a calculation of effective masses (r2SCAN on HSE06+D3's structure, without spin-orbit coupling) gives HfGeTe$_4$ (space group Pmn2$_1$) a mean hole mass of 0.52 mₑ, a density-of-states mass of the electrons of 0.84 mₑ, an electron mass in the lightest direction of 0.43 mₑ, an electron mass in the heaviest direction of 0.65 mₑ, an electrons' distance to the next band at their edge of 0.03 eV and a density-of-states mass of the holes of 0.61 mₑ.
r2SCAN, averaged at 300 K gives antiferrodistortive TiSrO$_3$ a mean hole mass of 1.82 mₑ.
r2SCAN, averaged at 300 K gives Pb$_2$KSe$_2$Br (space group I4/mmm) a mean hole mass of 0.24 mₑ.
r2SCAN+rVV10, averaged at 300 K predicts that Pb$_4$OSe$_3$ (space group P2$_1$/m) has a mean hole mass of 0.23 mₑ.
r2SCAN+rVV10, averaged at 300 K gives r-BS (space group R-3m) a mean hole mass of 0.60 mₑ. As measured, it has a hole mass of 0.93 m_e (in the basal plane, 295 K, micro-ARPES).
r2SCAN+rVV10, averaged at 300 K gives Tl2HgS2 (space group Pbam) a mean hole mass of 1.29 mₑ.
a calculation of effective masses (r2SCAN on HSE06's structure, without spin-orbit coupling) gives LuKSe$_2$ (space group R$\bar{3}$m) a mean hole mass of 0.68 mₑ, a density-of-states mass of the electrons of 1.41 mₑ, an electron mass in the lightest direction of 0.45 mₑ, an electron mass in the heaviest direction of 0.77 mₑ, an electrons' distance to the next band at their edge of 2.32 eV and a density-of-states mass of the holes of 1.41 mₑ.
r2SCAN, averaged at 300 K predicts that SnS (space group P2$_1$3) has a mean hole mass of 0.89 mₑ. In the lab, SnS (orthorhombic, Pnma) shows a hole mass of 0.95 m_e (density-of-states).
r2SCAN, averaged at 300 K gives BiAsO$_4$ (space group I4$_1$/amd) a mean hole mass of 0.95 mₑ.
r2SCAN+rVV10, averaged at 300 K gives Mn$_2$Cs$_3$GeCl$_9$ (space group P6$_3$/mmc) a mean hole mass of 1.79 mₑ.
r2SCAN+rVV10, averaged at 300 K gives SnICl (space group Pnma) a mean hole mass of 1.209 mₑ.
a calculation of effective masses (r2SCAN on HSE06's structure, without spin-orbit coupling) predicts that cubic SnSrO$_3$ (space group Pm$\bar{3}$m) has a mean hole mass of 1.87 mₑ, a density-of-states mass of the electrons of 0.23 mₑ, an electron mass in the lightest direction of 0.23 mₑ, an electron mass in the heaviest direction of 0.23 mₑ, an electrons' distance to the next band at their edge of 3.60 eV and a density-of-states mass of the holes of 5.41 mₑ.
r2SCAN+rVV10, averaged at 300 K gives LiAl2SbSe2 (space group I-4m2) a mean hole mass of 0.522 mₑ.
r2SCAN+rVV10, averaged at 300 K gives InSiHS (space group P2$_1$/m) a mean hole mass of 1.21 mₑ.
r2SCAN, averaged at 300 K predicts that Mg$_2$InO$_5$B ludwigite has a mean hole mass of 3.57 mₑ.
r2SCAN, averaged at 300 K predicts that In$_3$TlBr$_4$ (space group Pmm2) has a mean hole mass of 0.37 mₑ.